rVV10 predicts that a nanosheet of orthorhombic Sn2MgO3 (space group Pmm2) (1-layer-thick film) has a computed lowest direct bandgap of 2.523 eV.
OFR2 predicts that monoclinic PdAg2F4 (space group P21/c) has a computed lowest direct bandgap of 1.094 eV.
PBE0@PBE predicts that a (100)-oriented t-hafnium(IV) oxide surface (8.9 Å thick layer) (remark: doubtful: the cell's symmetry or starting geometry may have kept it from a lower structure) has a computed lowest direct bandgap of 5.697 eV. Measurements on bulk HfO2 (monoclinic, P21/c) find a smallest direct gap of 5.61 eV (powder, 300 K, diffuse reflectance).
HISS gives a nanosheet of monoclinic Sn2CdPbS4 (space group Pm) (2L) a computed lowest direct bandgap of 0.341 eV.
sX-LDA gives a (100)-oriented tetragonal VTaO5 surface (space group P4/n) (10.2 Å thick layer) (remark: doubtful: the cell's symmetry or starting geometry may have kept it from a lower structure) a computed lowest direct bandgap of 2.935 eV.
r²SCAN predicts that a (010)-oriented monoclinic TiSi3C4 surface (space group Cm) (4.7 Å thick layer) has a computed lowest direct bandgap of 0.410 eV.
HSEsol gives rhombohedral Ti2Se3 (space group R-3c) (remark: doubtful) a computed lowest direct bandgap of 0.587 eV.
vdW-DF-cx gives a (0001)-oriented rhombohedral BiLaO3 surface (space group R-3) (9.9 Å thick layer) (remark: doubtful) a computed lowest direct bandgap of 1.802 eV.
LDA gives monoclinic BiLaO2Se (space group P21/m) a computed lowest direct bandgap of 2.321 eV.
HSE06 gives the (100) surface of Sr2CuGaO3S (space group P4/nmm) (7.7 Å film) a computed lowest direct bandgap of 1.228 eV. In the lab, bulk Sr2CuGaO3S (P4/nmm) shows a band gap of 2.43 eV (powder, diffuse reflectance).
SCAN+rVV10 predicts that tetragonal AuAgFr2Cl6 (space group I4/mmm) has a computed lowest direct bandgap of 1.304 eV.
LDA gives CdZn3S2Se2 (space group Cm) a computed lowest direct bandgap of 1.214 eV.